{"formula": "In2NAs", "sg": "R3m", "case": "-1% isotropic strain within the (0001) plane", "xc": "r2SCAN", "density of electronic states g(E) within roughly 0.2 eV on either side of the Fermi level [states/eV per atom]": 0.162, "average Fermi velocity [10⁵ m/s]": 3.924, "energy relative to the unstrained structure [meV/atom]": 1.815, "direction-averaged in-plane stress σip (positive for tension) [GPa]": -1.442}
{"formula": "TiMoN2", "sg": "P-6m2", "xc": "LDA", "density of electronic states g(E) within roughly 0.2 eV on either side of the Fermi level [states/eV per atom]": 0.472}
{"formula": "PtNiGeSi", "sg": "Pmc2_1", "xc": "PBEsol", "density of electronic states g(E) within roughly 0.2 eV on either side of the Fermi level [states/eV per atom]": 0.241}
{"formula": "Ba2ZrNbO6", "sg": "P4/mmm", "xc": "PBE", "density of electronic states g(E) within roughly 0.2 eV on either side of the Fermi level [states/eV per atom]": 0.236}
{"formula": "MoNbN2", "sg": "I41/amd", "xc": "r2SCAN", "density of electronic states g(E) within roughly 0.2 eV on either side of the Fermi level [states/eV per atom]": 0.573}
{"formula": "Pt6GeSi2", "sg": "P-6", "xc": "r2SCAN", "density of electronic states g(E) within roughly 0.2 eV on either side of the Fermi level [states/eV per atom]": 0.196}
{"formula": "Ta2S5", "sg": "I4/mmm", "case": "P = 3 GPa", "xc": "r2SCAN", "density of electronic states g(E) within roughly 0.2 eV on either side of the Fermi level [states/eV per atom]": 0.387, "H − H(Cmmm) [meV/atom]": 305.0}
{"formula": "Heusler TmAu2In", "sg": "Fm-3m", "xc": "r2SCAN+rVV10", "density of electronic states g(E) within roughly 0.2 eV on either side of the Fermi level [states/eV per atom]": 2.291, "average Fermi velocity [10⁵ m/s]": 1.994, "DOS spin polarization near EF [%]": -81.31, "maximum local spin moment [μ_B]": 1.586}
{"formula": "anti-NiAs-type NbN", "case": "uniaxial strain ∥ [0001]: +1%", "xc": "PBE", "density of electronic states g(E) within roughly 0.2 eV on either side of the Fermi level [states/eV per atom]": 0.194, "average Fermi velocity [10⁵ m/s]": 4.553, "energy relative to the unstrained structure [meV/atom]": 1.762, "uniaxial normal stress (compression negative) [GPa]": 5.388}
{"formula": "beta′-ZnAg", "sg": "Pm-3m", "xc": "LDA", "density of electronic states g(E) within roughly 0.2 eV on either side of the Fermi level [states/eV per atom]": 0.251, "average Fermi velocity [10⁵ m/s]": 14.03}
{"formula": "RuIrSi4", "sg": "R-3m", "case": "+1% isotropic strain within the (0001) plane", "xc": "PBEsol", "density of electronic states g(E) within roughly 0.2 eV on either side of the Fermi level [states/eV per atom]": 0.535}
{"formula": "PdCoNi6", "sg": "R-3m", "case": "at 5 GPa", "xc": "vdW-DF-C09", "density of electronic states g(E) within roughly 0.2 eV on either side of the Fermi level [states/eV per atom]": 1.595, "DOS spin polarization near EF [%]": -65.14, "maximum local spin moment [μ_B]": 1.827}
{"formula": "AgCu2Sn", "sg": "Pm", "case": "uniaxial strain ∥ [001]: +1.2%", "xc": "PBE", "density of electronic states g(E) within roughly 0.2 eV on either side of the Fermi level [states/eV per atom]": 0.257, "uniaxial normal stress (compression negative) [GPa]": 0.485}
{"formula": "CrTaS4", "case": "two-dimensional structure", "xc": "WC", "remark": "not the ground state", "density of electronic states g(E) within roughly 0.2 eV on either side of the Fermi level [states/eV per atom]": 0.499, "DOS spin polarization near EF [%]": 39.21, "maximum local spin moment [μ_B]": 2.358}
{"formula": "FePt2Ni5", "sg": "P4/mmm", "case": "-1.5% isotropic strain within the (001) plane", "xc": "PBEsol", "density of electronic states g(E) within roughly 0.2 eV on either side of the Fermi level [states/eV per atom]": 1.254, "DOS spin polarization near EF [%]": -54.93, "maximum local spin moment [μ_B]": 2.835, "energy relative to the unstrained structure [meV/atom]": 4.910, "direction-averaged in-plane stress σip (positive for tension) [GPa]": -4.652}
{"formula": "rock salt HfN", "sg": "Fm-3m", "expt.": "shear modulus 141 GPa (isotropic average), Young's modulus 464 GPa (NaCl type), C11 679 GPa (295 K, neutron scattering), C12 119 GPa (rock salt)", "xc": "vdW-DF-cx", "density of electronic states g(E) within roughly 0.2 eV on either side of the Fermi level [states/eV per atom]": 0.299, "average Fermi velocity [10⁵ m/s]": 11.12, "arithmetic mean of the Voigt and Reuss shear moduli [GPa]": 159.2, "Hill-averaged Young's modulus [GPa]": 401.8, "elastic stiffness c11 [GPa]": 609.0, "elastic stiffness c12 [GPa]": 116.9}
{"formula": "GaSiGe2", "sg": "P2", "xc": "r2SCAN", "density of electronic states g(E) within roughly 0.2 eV on either side of the Fermi level [states/eV per atom]": 0.329, "average Fermi velocity [10⁵ m/s]": 11.26}
{"formula": "VTi3Si4", "sg": "Pmmm", "xc": "PBEsol", "density of electronic states g(E) within roughly 0.2 eV on either side of the Fermi level [states/eV per atom]": 0.626}
{"formula": "ErFeNiSi2", "sg": "I-4m2", "xc": "PBE", "density of electronic states g(E) within roughly 0.2 eV on either side of the Fermi level [states/eV per atom]": 2.137, "DOS spin polarization near EF [%]": -73.49, "maximum local spin moment [μ_B]": 2.550}
{"formula": "B2 RhAl", "xc": "r2SCAN", "density of electronic states g(E) within roughly 0.2 eV on either side of the Fermi level [states/eV per atom]": 0.236, "average Fermi velocity [10⁵ m/s]": 5.618, "arithmetic mean of the Voigt and Reuss shear moduli [GPa]": 106.6, "Hill-averaged Young's modulus [GPa]": 274.7, "elastic stiffness c11 [GPa]": 332.0, "elastic stiffness c12 [GPa]": 159.0}
{"formula": "Li2F", "sg": "P-3m1", "case": "uniaxial strain ∥ [11-20]: +0.8%", "xc": "PBEsol", "remark": "doubtful", "density of electronic states g(E) within roughly 0.2 eV on either side of the Fermi level [states/eV per atom]": 0.135}
{"formula": "AlNi", "sg": "R-3m", "case": "(0001)-plane biaxial strain: +4.5%, cell clamped out of plane", "xc": "PBE", "density of electronic states g(E) within roughly 0.2 eV on either side of the Fermi level [states/eV per atom]": 0.420, "average Fermi velocity [10⁵ m/s]": 6.265, "energy relative to the unstrained structure [meV/atom]": 43.29, "direction-averaged in-plane stress σip (positive for tension) [GPa]": 11.15}
{"formula": "TlLiOS", "sg": "P4/nmm", "xc": "r2SCAN", "remark": "doubtful", "density of electronic states g(E) within roughly 0.2 eV on either side of the Fermi level [states/eV per atom]": 0.054}
{"formula": "Bh-ordered CoPt", "case": "P = 4 GPa", "expt.": "CoPt (CuAuI type, P4/mmm) at ambient pressure: ordered moment 1.6 μB (for Co, atomically ordered)", "xc": "rSCAN", "density of electronic states g(E) within roughly 0.2 eV on either side of the Fermi level [states/eV per atom]": 0.839, "average Fermi velocity [10⁵ m/s]": 4.292, "DOS spin polarization near EF [%]": -63.95, "maximum local spin moment [μ_B]": 2.050}